First-principles data

| Crystal | Symmetry | Case | measured | Functional | Result |
|---|---|---|---|---|---|
| trigonal silicon diselenide | No. 164 | - | - | HSE06+D3(BJ) | calculated direct band gap 1.780 eV |
| tetragonal tungsten oxytetrachloride | No. 79 | - | - | HSE | calculated direct band gap 2.978 eV |
| monoclinic Ba₂Au₂Te₂Se | No. 12 | on the lattice of Ba2Ag2Te2Se | - | HSE | calculated direct band gap 1.393 eV |
| AgAuSnO2 | C2/c | - | - | WC | calculated direct band gap 0.814 eV |
| monoclinic Pb₄SSe₂Te | No. 12 | +1.5% biaxial strain in the (001) plane, other dimensions held | - | HSE | calculated direct band gap 0.898 eV |
| monoclinic Y₄Hf₃Ge₃O₁₈ | No. 8 | - | - | r²SCAN0 | calculated direct band gap 6.731 eV |
| B7N5P2 | R3m | +1.5% biaxial strain in the (11-20) plane | - | GFN1-xTB (tight binding) | calculated direct band gap 1.028 eV |
| gamma-nitrogen (N) | - | at 1 GPa | N2 (Pa-3): optical gap = 8.5 eV (film, 6 K, VUV absorption) | MVS | calculated direct band gap 7.618 eV |
| monoclinic HfZrMo₄O₁₆ | No. 5 | - | - | evGW0@r²SCAN | calculated direct band gap 4.957 eV; 50th-percentile optical transition energy 8.948 eV |
| ZnGa2AsPO7 | R3 | - | - | GGA-PBEsol | calculated direct band gap 2.953 eV |
| MgZn5O6 | C222 | -0.8% biaxial strain in the (010) plane | - | HSE06+D3(BJ) | calculated direct band gap 2.793 eV |
| monoclinic Zn₂HgS₂Te | No. 8 | on the lattice of Cd2HgS2Te | - | CAM-B3LYP | calculated direct band gap 3.423 eV |
| rhombohedral Al₂PAs | No. 160 | -2.4% biaxial strain in the (10-10) plane | - | HSE | calculated direct band gap 2.807 eV; E_strained − E_unstrained 13.65 meV atom⁻¹; half-trace of the in-plane stress tensor (compression negative) -4.260 GPa |
| monoclinic Cd₂TaN₃ | No. 12 | - | - | DSH | calculated direct band gap 2.208 eV |
| rhombohedral As₂S₂Se | No. 166 | on the lattice of Sc2S2Se | - | HSEsol | calculated direct band gap 1.202 eV; harmonic average of the effective mass of holes over crystal directions 0.578 m0 |
| orthorhombic BaLa₂O₄ | No. 63 | +1.5% uniaxial strain along [100], other dimensions held | - | SCAN | calculated direct band gap 3.149 eV |